## CdPb<sub>4</sub>S<sub>4</sub>Se in R3m, no. 160
HSE06 results
calculated direct gap E<sub>g</sub>,dir: 1.013 eV

## Cs<sub>4</sub>Ag<sub>2</sub>PAs in Amm2, no. 38, +1.6% equibiaxial strain in (100)
MGGAC results
calculated direct gap E<sub>g</sub>,dir: 1.481 eV

## Mg<sub>4</sub>SnSiO<sub>8</sub> in P3m1, no. 156, -1% uniaxial strain parallel to [1-100]
LDA results
calculated direct gap E<sub>g</sub>,dir: 2.999 eV

## ferruccite (sodium tetrafluoroborate) in Cmcm, no. 63, -1.2% uniaxial strain parallel to [001]
HSE06@PBE results
calculated direct gap E<sub>g</sub>,dir: 10.61 eV

## MgBePbSiAs4 in C2
GW (G0W0 from r²SCAN) results
calculated direct gap E<sub>g</sub>,dir: 0.728 eV

## Mg<sub>2</sub>CdZnO<sub>4</sub> in P3m1, no. 156, (0001) biaxial strain, ε<sub>∥</sub> = +2.4%, ε<sub>⊥</sub> = 0
GW (G0W0 from r²SCAN) results
calculated direct gap E<sub>g</sub>,dir: 2.290 eV

## AlGeTaO6 in P42nm, +2% uniaxial strain along [001]
HSE06 results
calculated direct gap E<sub>g</sub>,dir: 3.620 eV
ΔE vs. the undeformed cell: 5.164 meV per atom
longitudinal stress in uniaxial tension (+) or compression (−): 8.384 GPa

## C2N2Se in Cmce
HISS results
calculated direct gap E<sub>g</sub>,dir: 5.481 eV

## MgCdZn<sub>2</sub>O<sub>4</sub> in Cmmm, no. 65
LDA results
calculated direct gap E<sub>g</sub>,dir: 0.864 eV

## Cd<sub>5</sub>S<sub>4</sub>Se in R3m, no. 160, +1% equibiaxial strain in (0001)
r2SCAN results
calculated direct gap E<sub>g</sub>,dir: 1.188 eV

## AgSbS<sub>2</sub> (silver antimony sulfide) in Pnma, no. 62, +0.5% equibiaxial strain in (010)
HSE06 results
calculated direct gap E<sub>g</sub>,dir: 1.979 eV
reciprocal of the direction-averaged inverse hole effective mass: 1.398 m_e
ΔE vs. the undeformed cell: 0.175 meV per atom
mean in-plane stress σ<sub>∥</sub> (positive = tensile): 0.305 GPa
measured: unstrained AgSbS2 (miargyrite, monoclinic, Cc): band gap 1.72 eV (powder, diffuse reflectance spectroscopy)

## ZnHgS2 in P21/m
HSE06 results
calculated direct gap E<sub>g</sub>,dir: 1.738 eV